First-principles data

Crystal; Symmetry; measured; Method; Result
carborundum; No. 173; SiC (R3m): volume 10.36 Å³/atom (diffraction); r2SCAN; volume 10.7 Å³ per atom
ScHf₃C₄; No. 87; -; r2SCAN; "density 10.41 g/cm³; energy above competing phases 46 meV/atom; cohesive energy 7.61 eV/atom; states at Fermi level 0.29 per eV per atom"